Calculated properties

Calculations on BaIrGa6 (space group P4/mmm) with r2SCAN yield a calculated band gap of 0.0 eV.

Calculations on PbRhTe (space group P21/c) with HSE06 yield a calculated band gap of 0.0 eV.

With HSE06, we obtain for Y2MnS4 (space group Cmc21) a calculated band gap of 2.1 eV.

With HSE06, we obtain for AgCuHgGeSe4 (space group I-4) a calculated band gap of 0.4 eV.

Calculations on MgV4O10 (space group Amm2) with r²SCAN+U yield a calculated band gap of 0.5 eV.

With r²SCAN+rVV10, we obtain for alpha-vanadium pentoxide (space group Pmmn, orthorhombic) a calculated band gap of 2.0 eV. When V2O5 (Pmmn) is measured, the band gap is 2.34 eV.

Calculations on hexagonal Sr3SbBO3 (space group P6_3/mmc, hexagonal) with G0W0 with spin-orbit coupling yield a calculated band gap of 3.6 eV.

Calculations on orthorhombic Mg3ZnSe4 (space group Pmn2_1, orthorhombic) with HSE06 yield a calculated band gap of 3.4 eV.

With HSE06, we obtain for monoclinic BaGa2As2 (space group P2/m, monoclinic) a calculated band gap of 0.5 eV.

With r2SCAN, we obtain for cubic CaPb3 (space group Pm-3m, cubic) a calculated band gap of 0.0 eV. Measurements on it find a band gap of 0 eV (L1_2, a metal, no gap).

Calculations on monoclinic In2Sn3S7 (space group P2_1/m, monoclinic) with r²SCANh yield a calculated band gap of 1.1 eV.

Calculations on phoenicochroite (basic lead chromate) with r²SCAN0 yield a calculated band gap of 3.8 eV. In experiments on Pb2CrO5 (C2/m), the band gap is 2.2 eV (film, spectral photoconductivity).